Task: estimate the optB88-vdW result for substitutional Fe on the Ge site (FeGe) in GST-124 (GeSb$_{2}$Te$_{4}$) [R3m] (1 in 4) (remark: doubtful: it includes the strain energy of another functional's geometry).
Answer: ΔE$_{sub}$ 1.52 eV

Q: What does SevenNet-0 (machine-learned potential) give for GdNiAl [P-62m]?
A: The bulk modulus B$_{0}$ is 92 GPa.

Q: What does HSE06 give for the (100) Cl2 Cu1 Li4 N1 surface [Immm] (3.6 Å film)?
A: The calculated E$_{g}$ (direct) is 2.961 eV.

Task: estimate the LDA result for the (101) surface of V6Ga2C [I4/mmm] (8.8 Å film) (remark: doubtful: it includes the strain energy of another functional's geometry).
Answer: E$_{surf}$ 2.71 J m⁻²

Q: What does PBEsol give for a neutral Se-site vacancy (VSe) (site 1 of 5) in a sheet of Se10 Sn1 Zr4 (30-atom cell) (remark: doubtful)?
A: The workfunction is 5.08 eV.

Task: estimate the HSE06 result for the (11-20) surface of BaSc2S3 [P-3m1] (9.5 Å film).
Answer: workfunction 1.98 eV

Q: What does r²SCAN+SOC give for a neutral Te-site vacancy (VTe) (site 3 of 5) in Ge4 Se1 Sn2 Te5 [Pm] (24-atom cell, from the pure elements) (remark: doubtful: it includes the strain energy of another functional's geometry)?
A: The defect formation energy is 1.20 eV.

Q: What does v2-sregTM give for Au3 Ga1 Sr1 [P4/nmm]?
A: The reflectance at 589 nm is 65.21 %, the n(589 nm) is 1.948, the extinction coefficient at 589 nm is 3.703, the n(193 nm) is 1.198 and the extinction coefficient at 193 nm is 1.517.

Task: estimate the PBEsol result for Bi1 F6 In1 [R$\bar{3}$].
Answer: ΔH$_{f}$ -2.43 eV/atom

Task: estimate the LDA result for a neutral Ni-site vacancy (VNi) in Co3 Ge6 Ni3 Zr1 [P31m] (39-atom cell, from the pure elements) (remark: doubtful: it includes the strain energy of another functional's geometry).
Answer: defect formation energy 1.11 eV

Q: What does r²SCAN+D3(BJ)-ATM give for the (001) C1 N2 Ti6 surface [P4$_{2}$/mnm] (4.6 Å film)?
A: The density of states N(E) averaged over approximately E$_{F}$ ± 0.2 eV is 1.057 states/eV per atom.

Q: What does BEEF-vdW give for a (10$\bar{1}$1) surface slab of Co6 V7 (about 8 Å thick, with Fe for the outermost Co) (remark: doubtful: the cells may differ in a second way, such as a distortion that only some of them made, so their differences needn't come from the stated change)?
A: The workfunction is 4.47 eV.

Task: estimate the HSE06 result for Cd3 Se2 Te2 Zn1 [Pm].
Answer: calculated width of the largest electronic gap close to E$_{F}$ 1.442 eV and calculated energy of the lowest unoccupied state relative to the highest occupied state 1.442 eV

Task: estimate the r²SCAN result for Al1 Ba1 Ga4 Zn2 [Immm].
Answer: ΔH$_{f}$ -0.24 eV/atom

Q: What does PBEsol give for the (11-20) surface of Rb4BeP2 [R-3m] (8.6 Å film)?
A: The electron affinity (EA) is 2.22 eV.

Q: What does HSE06 give for the (001) Al1 In2 surface [C2/c] (6.7 Å film)?
A: The workfunction is 4.07 eV.

Task: estimate the PBEsol result for substitutional Al on the Nb site (AlNb) (5-fold site) in gamma-Nb$_{4}$N$_{3}$ (1 in 20).
Answer: density of states N(E) averaged over approximately E$_{F}$ ± 0.4 eV 0.402 states/eV per atom

Q: What does r²SCAN+rVV10 give for substitutional Ni on the Pt site (NiPt) (site 3 of 4) in Hf1 Pt9 Zn2 [P4/mmm] (1 in 18)?
A: The density of states N(E) averaged over approximately E$_{F}$ ± 0.4 eV is 0.678 states/eV per atom.

Task: estimate the PET-OMAD-S+D3(BJ) (machine-learned potential) result for the (010) surface of Cs2AgVS4 [Fddd] (17.4 Å film).
Answer: E$_{surf}$ 0.44 J m⁻²

Q: What does LAK give for tin(IV) oxide (SnO$_{2}$) [I4$_{1}$/amd]?
A: The calculated bandgap is 2.54 eV.
Experiment gives SnO2 (P42/mnm) a band gap of 3.6 eV (300 K, optical).

Task: estimate the HSE06 result for a neutral Cu antisite on the Ga site (CuGa) in Cu1 Ga1 Hg2 Se4 [I$\bar{4}$2m] (32-atom cell, from the pure elements) (remark: doubtful: it includes the strain energy of another functional's geometry).
Answer: defect formation energy 2.27 eV

Q: What does PET-MAD-S 1.6+D3(BJ) (machine-learned potential) give for a 2D sheet of Ga3 In3 S2 Te4 [Cm] (1 layer)?
A: The cleavage energy E$_{cl}$ is 0.26 J m⁻².

Q: What does HSE06 give for the (100) Ba2 Bi2 Zn1 surface [Cmc2$_{1}$] (4.9 Å film)?
A: The calculated E$_{g}$ (direct) is 1.395 eV.

Q: What does SOGGA11 give for a neutral Y-site vacancy (VY) in Ru1 Y1 Zn4 [F$\bar{4}$3m] (24-atom cell)?
A: The density of states N(E) averaged over approximately E$_{F}$ ± 0.4 eV is 0.799 states/eV per atom.